Simulation summary

Ba2 P1 S6 Ta1 (space group R-3) by PBE -> m<sub>e</sub>* 0.15 m0
ordered Zr<sub>0.5</sub>Ti<sub>0.5</sub>O<sub>2</sub> (space group I-4m2), (001)-plane biaxial strain: +2% by HSE06 -> calculated lowest direct bandgap 4.046 eV; vs measured: unstrained Zr0.5Ti0.5O2 (alloy, Pbcn): band gap 3.65 eV (diffuse reflectance at room temperature)
C1 Hf1 Mo1 O1 (space group P3m1) by PET-OMAD-S (machine-learned potential) -> compression modulus 241 GPa
Au1 Zn3 (space group P-6m2), lattice fixed to that of AuCu<sub>3</sub> by PBEsol -> electronic density of states near the Fermi level (within about 0.2 eV) 0.208 states/eV per atom, mean magnitude of the group velocity on the Fermi surface 10.51 10⁵ m/s
Ba1 Hf2 O6 Pb1 (space group Pmm2) by MACE-MPA-0+D3(BJ) (machine-learned potential) (remark: without LO-TO splitting) -> top zone-centre optical mode 730 1/cm
t-HfO<sub>2</sub>, (001)-plane biaxial strain: -3% by PET-OMAD-S (machine-learned potential) (remark: without LO-TO splitting) -> top zone-centre optical mode 720 1/cm; vs measured: unstrained HfO2 (P21/c): highest zone-centre phonon 773 cm⁻¹ (Raman scattering)
Nb1 Si8 Ta1 W2 (space group Cmmm), Cmmm configuration, 50% heteroatomic pairs by PET-OMAD-S (machine-learned potential) -> G<sub>H</sub> 138.2 GPa, VRH-averaged elastic modulus E 333.7 GPa, highest Γ-point phonon frequency of the simulation cell 392.3 1/cm, relative energy vs. the Cmm2 ordering with 50% heteroatomic pairs 1.401 meV/atom
Cd3 S3 Se1 Zn1 (space group Pm), +0.75% uniaxial deformation along [010] by r2SCAN -> m<sub>e</sub>* 0.15 m0
L21 MoCo<sub>2</sub>Ge by vdW-DF-cx -> electronic density of states near the Fermi level (within about 0.2 eV) 1.772 states/eV per atom, mean magnitude of the group velocity on the Fermi surface 1.636 10⁵ m/s, spin polarization around the Fermi energy -35.08 %, maximum local spin moment 0.730 Bohr magnetons
Ge1 Sc2 Se2 Te2, atomically thin sheet, -0.5% in-plane biaxial strain by r2SCAN (remark: doubtful) -> work function 5.19 eV
Ge1 O6 Si1 W1 (space group P2), (010)-plane biaxial strain: +1.6% by r²SCAN+rVV10 -> calculated band gap 3.02 eV
Al5 Co1 Cu1 Ir1 Pt2 (space group Pm) by PBE -> electronic density of states near the Fermi level (within about 0.2 eV) 0.321 states/eV per atom, spin polarization around the Fermi energy -2.42 %, maximum local spin moment 0.467 Bohr magnetons
Ta3NbCN3 (space group Cm) by r2SCAN -> shortest bond length from N to its first coordination sphere 1.991 Å, maximum first-shell bond length around nitrogen 2.112 Å
orthorhombic InS by WC -> volume 23.0 Å^3/atom; vs measured: volume 23.29 Å³/atom (diffraction)
ordered GaP<sub>0.625</sub>As<sub>0.375</sub> (space group Pm) by SevenNet-0+D3(BJ) (machine-learned potential) -> compression modulus 75 GPa
Al1 As2 Ga2 P1 (space group Imm2), (001)-plane biaxial strain: -1% by PBE -> calculated band gap 1.12 eV
ordered ZnSe<sub>0.5</sub>Te<sub>0.5</sub> (space group P3m1) by PBE+D3(BJ) -> minimum optical phonon frequency ω<sub>min</sub> at the Γ point (imaginary modes negative) 41.78 1/cm
HfZr2Nb2N5 (space group I4mm) by SevenNet-l3i5 (machine-learned potential) -> heat of formation -1.44 eV/atom
Ge2 Si1 Ta3 (space group P-3m1) by PBEsol -> electronic density of states near the Fermi level (within about 0.2 eV) 0.655 states/eV per atom
Ge1 Sc2 Te4 (space group R3m) by rVV10 -> heat of formation -0.84 eV/atom
Cd1 S3 Se1 Zn3 (space group Cm), (001)-plane biaxial strain: +1.6% by r2SCAN (remark: without LO-TO splitting) -> top zone-centre optical mode 317 1/cm
4H-Ge, at a pressure of 8 GPa by PBEsol -> calculated lowest direct bandgap 0.188 eV
ordered AlSe<sub>0.5</sub>S<sub>0.5</sub>, atomically thin sheet by PBE -> VBM depth below vacuum 6.02 eV
Mo1 Re1 S2 Se2 (space group P-6m2) by LDA -> electronic density of states near the Fermi level (within about 0.2 eV) 0.552 states/eV per atom, maximum local spin moment 0.000 Bohr magnetons
Ga1 Ge2 Sb1 Te5 (space group P3m1), P3m1 configuration, 20% heteroatomic pairs by LDA (VWN) -> electronic density of states near the Fermi level (within about 0.4 eV) 0.349 states/eV per atom
ordered Al<sub>0.75</sub>In<sub>0.25</sub>N (space group P6<sub>3</sub>mc), biaxially strained by +3% in the (0001) plane, cell otherwise fixed by PBEsol -> energy difference ΔE with respect to the unstrained lattice 26.64 meV/atom, mean in-plane stress σ<sub>∥</sub> (positive = tensile) 11.70 GPa
In8Se5S3 (space group Cm) by r²SCAN+D3(BJ) -> volume 28.5 Å^3/atom
hexagonal GeSb<sub>4</sub>Te<sub>7</sub> (space group P-3m1), (0001)-plane biaxial strain: +1% by rev-vdW-DF2 -> energy difference ΔE with respect to the unstrained lattice 1.394 meV/atom, mean in-plane stress σ<sub>∥</sub> (positive = tensile) 0.680 GPa
Hf1 Mg4 O8 Sn1 (space group P2/m) by SCAN (remark: doubtful: it includes the strain energy of another functional's geometry) -> heat of formation -2.95 eV/atom
ordered W<sub>0.25</sub>Mo<sub>0.75</sub>N (space group P-6m2) by LDA -> density 11.25 g/cm³, mean nearest-neighbor separation 2.143 Å, unit-cell parameter a 2.822 Å, c 22.59 Å
B1 Ni5 (space group I4/mmm) by PBE -> net magnetic moment μ 0.20 μ_B/atom
Si1 Ta2 (space group I4/mcm), (100)-plane biaxial strain: +2% by PBE (remark: without LO-TO splitting) -> top zone-centre optical mode 400 1/cm